Computed values

formula; symmetry; theory; formation enthalpy [eV/atom]; measured
CuTiSnS4; Imma, no. 74; GGA-PBE; -0.8; -
elpasolite K2NaScF6; Fm-3m; GGA-PBE; -3.3; -
double perovskite Sr2InSbO6; -; HSE06 hybrid DFT; -2.2; -
W3OsB2; Fmm2, no. 42; r2SCAN meta-GGA; -0.2; -
ThB12; Fm-3m; GGA-PBE; -0.3; -
UNiBe; Pnma, no. 62; r2SCAN meta-GGA; -0.1; -
VCr2Si6; Immm, no. 71; GGA-PBE; -0.4; -
orthorhombic dicalcium silicide; Pnma, no. 62; LAK; -0.5; formation enthalpy -168 kJ/mol (powder, 298 K, Knudsen effusion mass spectrometry and microbalance)